optB88-vdW run on As4SeS3Cl4 (space group Cm) finished: calculated band gap = 1.3 eV
HSE12s run on B20 RuGe, +1% uniaxial deformation along [111] finished: calculated band gap = 0.6 eV [experimental value: unstrained RuGe (B20 cubic, P213): band gap 0.15 eV (ceramic, electrical resistivity)]
HSE06 run on RbZnInBr₆ (space group P312) finished: calculated band gap = 3.9 eV
r2SCAN+rVV10 run on K₂Mg₂SbBi (space group P4mm) finished: calculated band gap = 1.3 eV